DFT results

ZrPd8 (space group I4/mmm); r²SCAN; density of states within about 0.2 eV of the Fermi level 0.884 states/eV per atom
rhombohedral Au₂SbSe (space group #166); GGA-PBEsol; density of states within about 0.2 eV of the Fermi level 0.429 states/eV per atom; mean Fermi velocity 8.525 10⁵ m/s
orthorhombic Ta₂Zn intermetallic (space group #69), uniaxially strained by -1% along [010]; SCAN; density of states within about 0.2 eV of the Fermi level 0.714 states/eV per atom; mean Fermi velocity 4.714 10⁵ m/s
orthorhombic RuNiCu intermetallic (space group #44), +2.4% strain along [010], no Poisson relaxation; r²SCAN; density of states within about 0.2 eV of the Fermi level 1.464 states/eV per atom; mean Fermi velocity 2.087 10⁵ m/s; energy relative to the unstrained cell 5.545 meV/atom; uniaxial stress, positive in tension 6.258 GPa
tetragonal AuCu₂Al intermetallic (space group #123), keeping the PdCu₂Al lattice; GGA-PBEsol; density of states within about 0.2 eV of the Fermi level 0.288 states/eV per atom; mean Fermi velocity 10.48 10⁵ m/s; shear modulus (Hill average) 56.81 GPa; Young's modulus (Hill average) 156.0 GPa; elastic constant C11 249.3 GPa; elastic constant C12 218.1 GPa
monoclinic zirconium cobalt palladium phosphide Zr₄CoPdP₂ (space group #6); HSE; density of states within about 0.2 eV of the Fermi level 0.450 states/eV per atom
CsCl-type AgLi (space group #221), keeping the AgZn lattice; AM05; density of states within about 0.2 eV of the Fermi level 0.300 states/eV per atom; mean Fermi velocity 10.07 10⁵ m/s
orthorhombic CoPtGeSi (space group #26), under +5.4% shear between [001] and [100]; mBEEF; density of states within about 0.2 eV of the Fermi level 0.200 states/eV per atom
CaYCo2Si (space group Imm2); GGA-PBEsol; density of states within about 0.2 eV of the Fermi level 0.677 states/eV per atom; shear modulus (Hill average) 37.18 GPa; Young's modulus (Hill average) 97.32 GPa; Poisson's ratio (Hill average) 0.309; longitudinal speed of sound in a polycrystal 5.057 km/s; transverse speed of sound in a polycrystal 2.660 km/s
hexagonal BaAuSn intermetallic (space group #187); GGA-PBEsol; density of states within about 0.2 eV of the Fermi level 0.492 states/eV per atom; mean Fermi velocity 4.919 10⁵ m/s; shear modulus (Hill average) 20.31 GPa; Young's modulus (Hill average) 52.61 GPa; elastic constant C11 100.8 GPa; elastic constant C12 46.17 GPa
L10 CoPt, +1% strain along [001], no Poisson relaxation; r²SCAN; density of states within about 0.2 eV of the Fermi level 0.749 states/eV per atom; mean Fermi velocity 4.557 10⁵ m/s; spin polarisation near the Fermi level -59.80 %; largest spin moment on one atom 2.171 μB; energy relative to the unstrained cell 1.367 meV/atom; uniaxial stress, positive in tension 3.266 GPa [expt.: CoPt (P4/mmm): ordered moment = 1.7 μB (for Co, on a powder)]
orthorhombic zirconium vanadium carbide ZrV₂C₂ (space group #71), keeping the ZrNb₂C₂ lattice; HSE; density of states within about 0.2 eV of the Fermi level 0.287 states/eV per atom
hexagonal tantalum titanium carbide TaTi₂C₂ (space group #194); GGA-PBEsol; density of states within about 0.2 eV of the Fermi level 0.631 states/eV per atom
hexagonal iron carbide Fe₃C (space group #182), (0001) biaxial strain, ε = -1.5%; SCAN; density of states within about 0.2 eV of the Fermi level 0.537 states/eV per atom; spin polarisation near the Fermi level -28.81 %; largest spin moment on one atom 2.303 μB
tetragonal LaGa₆Al intermetallic (space group #123), uniaxially strained by +2% along [110]; GGA-PBEsol (remark: doubtful); density of states within about 0.2 eV of the Fermi level 0.378 states/eV per atom; energy relative to the unstrained cell -0.719 meV/atom
ZnPb3S3Se (space group Pmmm); GGA-PBEsol; density of states within about 0.2 eV of the Fermi level 0.046 states/eV per atom
tetragonal Nb₃W₂ intermetallic (space group #139); rMS-RPBEl; density of states within about 0.2 eV of the Fermi level 0.807 states/eV per atom
cubic barium molybdenum selenide BaMoSe₃ (space group #221); WC; density of states within about 0.2 eV of the Fermi level 0.697 states/eV per atom
MnMoP2 (space group P63/mmc); HSE; density of states within about 0.2 eV of the Fermi level 0.129 states/eV per atom; spin polarisation near the Fermi level -3.39 %; largest spin moment on one atom 4.390 μB
orthorhombic TiRhPtCu intermetallic (space group #47), P = 4.5 GPa; r²SCAN+D3(BJ)-ATM; density of states within about 0.2 eV of the Fermi level 0.192 states/eV per atom; mean Fermi velocity 4.364 10⁵ m/s
ZrTi2MoZn2 (space group Cmmm), +1.5% uniaxial strain along [001]; r²SCAN+SOC; density of states within about 0.2 eV of the Fermi level 0.861 states/eV per atom; energy relative to the unstrained cell 1.144 meV/atom; uniaxial stress, positive in tension 1.379 GPa
rhombohedral ZnGeN₂ (space group #166); r²SCAN (remark: doubtful: two programs disagree under PBEsol); density of states within about 0.2 eV of the Fermi level 0.123 states/eV per atom
rhombohedral Fe₂Mn₂Pd₃ intermetallic (space group #160); HSE (remark: not the ground state); density of states within about 0.2 eV of the Fermi level 0.390 states/eV per atom; spin polarisation near the Fermi level -42.24 %; largest spin moment on one atom 4.024 μB
hexagonal Hf₃Ni₃Ge₂Si (space group #189), (101̄0) biaxial strain, ε = +1.2%; MS-B86bl; density of states within about 0.2 eV of the Fermi level 0.472 states/eV per atom
orthorhombic strontium silicide Sr₂Si₃ (space group #63), (001) biaxial strain, ε = +2.4%; GGA-PBEsol; density of states within about 0.2 eV of the Fermi level 0.479 states/eV per atom; energy relative to the unstrained cell 7.828 meV/atom; mean in-plane stress, positive in tension 2.226 GPa
chi-WCo₃; MS-PBEl; density of states within about 0.2 eV of the Fermi level 0.636 states/eV per atom; spin polarisation near the Fermi level 11.46 %; largest spin moment on one atom 0.504 μB
TiB (space group Pnma); DFT-LDA; density of states within about 0.2 eV of the Fermi level 0.518 states/eV per atom
monoclinic MnAu₆Ag₂ intermetallic (space group #12), (100) biaxial strain, ε = -1.2%; DFT-LDA; density of states within about 0.2 eV of the Fermi level 0.304 states/eV per atom; spin polarisation near the Fermi level -4.97 %; largest spin moment on one atom 4.099 μB
trigonal RuCoAg₂Al₆ intermetallic (space group #156), (101̄0) biaxial strain, ε = -2.4%; OFR2; density of states within about 0.2 eV of the Fermi level 0.354 states/eV per atom
rhombohedral titanium selenide TiSe₂ (space group #166), (0001) biaxial strain, ε = +2.4%; rev-vdW-DF2 (remark: doubtful: the average over energy may be far from the value at the Fermi level itself, and can even change the other way); density of states within about 0.2 eV of the Fermi level 0.296 states/eV per atom
tetragonal TaRu intermetallic (space group #129); PBEsol+SOC; density of states within about 0.2 eV of the Fermi level 0.892 states/eV per atom
tetragonal yttrium gold phosphide Y₂Au₅P₂ (space group #123); r²SCAN; density of states within about 0.2 eV of the Fermi level 0.428 states/eV per atom